Calculated properties

Cl2MoP2W (#187), external pressure of 1.5 GPa
functional: PBE+D3(BJ)
lattice constant a: 2.996 Å
lattice constant c: 12.67 Å
density: 6.961 g/cm³
mean distance to the nearest neighbour: 2.489 Å
shortest distance from P to its first shell of neighbours: 2.460 Å
longest distance from P to its first shell of neighbours: 2.460 Å

potassium carbide KC8 (#191)
functional: DFT-LDA
density of states within about 0.2 eV of the Fermi level: 0.240 states/eV per atom

ordered Zr0.5Ti0.5O2 (#51), -3% (001) biaxial strain
functional: r2SCAN meta-GGA
remark: without LO-TO splitting
top optical phonon: 735 cm-1
measured: unstrained Zr0.5Ti0.5O2 (alloy, Pbcn): highest zone-centre phonon = 799 cm⁻¹ (Raman spectroscopy)

ordered Ga1.5Al0.5O3 (#146), +1.5% uniaxial strain parallel to [0001]
functional: HSE06@PBE
computed band gap: 4.99 eV
measured: Ga1.5Al0.5O3 (alloy, monoclinic beta, C2/m): band gap = 5.15 eV (film, XPS energy loss onset)